Within DFT-PBEsol, Sc2Ti3N4 (P-3m1) (-1% biaxial strain in the (0001) plane) is found to have a volume of 10.8 Å³/atom.
Pb2SiGe2 (Cm) was studied in DFT-r2SCAN, where its volume equals 28.7 Å³/atom.
Within DFT-PBEsol, Zr2OsCo (R-3m) ((110) in-plane biaxial strain of -1.5%) (remark: not the ground state) is found to have a volume of 16.2 Å³/atom.
Within DFT-PBEsol, AuAlTeSe (P4mm) is found to have a volume of 21.7 Å³/atom.
Within TPSS, MgSnPBi (I212121) is found to have a volume of 30.8 Å³/atom.
NiWP2 (P63/mmc) was studied in HSE12s, where its volume equals 13.2 Å³/atom.
Within SevenNet-0 (machine-learned potential), VAg5 (P2/m) (at 3 GPa) is found to have a volume of 16.9 Å³/atom.
Heusler PrAg2In was studied in DFT-PBEsol (remark: not the ground state), where its volume equals 21.6 Å³/atom. In the lab, it shows a volume of 22.13 Å³/atom (diffraction).
Cu3Sn (I4/mmm) was studied in r2SCAN+SOC, where its volume equals 14.0 Å³/atom. Measurements on Cu3Sn (Cmcm) find a volume of 14.28 Å³/atom (293 K, diffraction).
Within DFT-r2SCAN, Pb7S3Se3Te (R3m) is found to have a volume of 28.9 Å³/atom.
ordered Hf0.75Zr0.25Se0.75Te1.25 (P3m1) (3 GPa) was studied in r2SCAN+D3(BJ), where its volume equals 26.4 Å³/atom.
Mn2Fe3Co2 (Cm) was studied in MEAM (force field) (remark: doubtful: this method may have relaxed the cell to another structure than the given one), where its volume equals 11.7 Å³/atom.
KLaAs (Imm2) (at 2 GPa) was studied in PET-MAD-S 1.6 (machine-learned potential), where its volume equals 29.3 Å³/atom.
HgSn3TeSe3 (Amm2) was studied in DFT-r2SCAN, where its volume equals 27.8 Å³/atom.
Be2Zn2STe3 (Pmm2) (at 0.5 GPa) was studied in DFT-PBEsol, where its volume equals 22.5 Å³/atom.
Within DFT-PBEsol, YAlCO (R-3m) (-2.4% uniaxial deformation along [11-20]) is found to have a volume of 13.0 Å³/atom.
Within AM05, Tl2YBiS4 (P2/m) is found to have a volume of 26.4 Å³/atom.
BaIn6Si2 (P4/mmm) was studied in DFT (LDA), where its volume equals 24.5 Å³/atom.
RuPt2AgIr4 (R-3m) was studied in MACE-MPA-0 (machine-learned potential), where its volume equals 16.0 Å³/atom.
β-WO3 (Pbcn) was studied in DFT-PBEsol, where its volume equals 13.7 Å³/atom. As measured, WO3 (P21/c) has a volume of 13.22 Å³/atom (diffraction).
Within DFT-PBEsol, Ca2RuAu3O6 (C2/m) (remark: doubtful) is found to have a volume of 14.5 Å³/atom.
NbIr (P4/mmm) (-0.8% biaxial strain in the (100) plane) was studied in PET-MAD-S 1.6 (machine-learned potential), where its volume equals 15.9 Å³/atom. When unstrained NbIr (P4/mmm) is measured, the volume is 15.67 Å³/atom (diffraction).
ZrTaSnS6 (Cm) ((001) in-plane biaxial strain of +1%) was studied in rev-vdW-DF2, where its volume equals 22.1 Å³/atom.
ordered HfSi0.5Ge0.5O4 (Cmmm) was studied in DFT-PBEsol, where its volume equals 10.5 Å³/atom.
La6P3As2Bi (C2/m) was studied in DFT-PBEsol, where its volume equals 28.6 Å³/atom.
Within PET-OMat-S (machine-learned potential), Ti2Ru8Zn3InGa2 (I4/mmm) is found to have a volume of 14.4 Å³/atom.
Within SevenNet-l3i5+D3(BJ) (machine-learned potential), C4H12Br6O4Ta2 (P-1) ((001) in-plane biaxial strain of -3%) (remark: doubtful: it relaxed to a cell whose proportions differ from the given one's by over 8%) is found to have a volume of 13.9 Å³/atom. When unstrained C4H12Br6O4Ta2 (P-1) is measured, the volume is 14.38 Å³/atom (100 K, diffraction).
Within DFT-r2SCAN, HfSiO4 (F-43m) is found to have a volume of 23.0 Å³/atom. Measurements on HfSiO4 (I41/amd) find a volume of 10.73 Å³/atom (diffraction).
ZrHf4Co (P4/mmm) (+2.4% uniaxial deformation along [001]) was studied in DFT-PBEsol, where its volume equals 19.5 Å³/atom.
Cs2Cu2ZrTe4 (P2) (C222 order with 100% unlike pairs) was studied in DFT-r2SCAN, where its volume equals 34.2 Å³/atom.
Within PET-OMat-S (machine-learned potential), KNaCdSnS4 (I-4) (I-4 atomic arrangement with 33% mixed pairs) is found to have a volume of 28.7 Å³/atom.
NiCr2SnO6 (R3) ((11-20) in-plane biaxial strain of +1.5%) was studied in rigid-ion Morse (force field), where its volume equals 10.7 Å³/atom.